Computed values

optPBE-vdW gives In3Al2P3Sb2 (R3m) a volume of 28.1 Å3/atom.
HSE06 gives Cd2HgS2Te (Imm2) a ΔHf of -0.55 eV atom⁻¹.
GFN1-xTB (tight binding) predicts that Sn5Si2C (P3m1) has a volume of 25.4 Å3/atom.
rVV10 gives InSiTe3 (P-31m) (+2.4% biaxial strain in the (0001) plane, other dimensions held) a softest optical mode frequency at q = 0 (negative if unstable) of 26.86 1/cm.
HSE06 predicts that Ta4AuSiC2 (P-6m2) has a theoretical energy gap of 0.00 eV.
Measurements on unstrained ZnGeAs2 (I-42d) find a band gap of 1.15 eV. mTASK predicts that chalcopyrite zinc germanium arsenide (under biaxial strain of +1.2% in the (110) plane) has a theoretical Eg^dir of 0.971 eV.
PBEsol gives the Sc-Hf-Ir-Cu compound ScHfIrCu (F-43m) a C44 of 69.71 GPa, a free-carrier plasma energy averaged over all directions of 4.303 eV, a direction-averaged ρλ of 11.64 10⁻¹⁶ Ω m², a Poisson's ratio from the Hill-averaged bulk and shear moduli of 0.355, a longitudinal acoustic velocity (polycrystalline average) of 4.368 km/s and a vt (polycrystal) of 2.071 km/s.
WC gives Lu2S2Se (Immm) a volume of 24.9 Å3/atom.
r2SCAN gives Na2MgSnSe4 (sodium magnesium tin selenide) (I-4) an electron effective mass of 0.31 m_0.
r2SCAN+rVV10 predicts that SnPbSi2O8 (Cmmm) has a directionally averaged hole effective mass (harmonic mean) of 1.446 m_0.
SevenNet-l3i5 (machine-learned potential) predicts that MgZn3Te2SSe (Amm2) has a bulk elastic modulus of 50 GPa.
Experiment gives Cu3Al (Fm-3m) a = 5.832 Å (Fe3Al type (D0_3)). r2SCAN gives beta1-Cu3Al (Fm-3m) a lattice parameter a of 5.782 Å, a calculated density of 7.477 g/cm3, an average nearest-neighbor distance of 2.504 Å, a minimum distance from Cu to its nearest neighbors of 2.504 Å and a longest Cu–X distance (X = first-shell neighbor) of 2.504 Å.
r2SCAN+D3(BJ)-ATM+SOC gives CaRh3SiGe (P-6m2) a volume of 16.4 Å3/atom.
WC predicts that Au3NbSe3Te (R3m) has a ΔHf of -0.30 eV atom⁻¹.
PET-OMat-S (machine-learned potential) gives LiAg2SbS4 (I-4) a softest optical mode frequency at q = 0 (negative if unstable) of 30.89 1/cm.
CAM-B3LYP gives Mg2HfO4 (magnesium hafnium oxide) (C2/m) a theoretical energy gap of 8.73 eV.
PBEsol predicts that CdBe4S2Se3 (Imm2) (uniaxial strain ε = +3% along [010]) has a strain energy of 5.400 meV per atom and a longitudinal stress in uniaxial tension (+) or compression (−) of 3.214 GPa.
r2SCAN gives LaY2NO2 (P-3m1) (lattice fixed to that of LaSc2NO2) a basal-plane resistivity due to electron-phonon scattering at room temperature of 10.68 micro-ohm cm, a phonon resistivity ρph parallel to c at room temperature of 16.72 micro-ohm cm, an electron-phonon mass enhancement parameter λ of 0.258 and an electron mean free path at room temperature of 16.09 nm.
In experiments on TaC (face-centred cubic, Fm-3m), the density is 14.3 g/cm³. r2SCAN gives TaC (P-62m) a lattice parameter a of 5.295 Å, a lattice parameter c of 2.995 Å, a calculated density of 13.22 g/cm3, an average nearest-neighbor distance of 2.162 Å and a Ta–neighbour distance averaged over the 3 closest atoms of 2.180 Å.
HSE06 gives Sr2Ti2SnO8 (strontium titanium tin oxide) (C2/m) a highest zone-center phonon frequency of the computed cell of 690.7 1/cm.
optB88-vdW predicts that Cd2GeSiN4 (I-4) has a volume of 12.9 Å3/atom.
In the lab, V2CGe (MAX phase, P63/mmc) shows a bulk modulus of 165 GPa. PBEsol predicts that V2CGe (R3m) has a bulk elastic modulus of 203 GPa.
PBEsol predicts that BaIrSnO6 (P312) (on the lattice of BaIrGeO6) has a total magnetic moment per atom of 0.31 μB/atom.
r2SCAN predicts that Rb2LiYF6 (rubidium lithium yttrium fluoride) (Fm-3m) has a static k value of 8.5.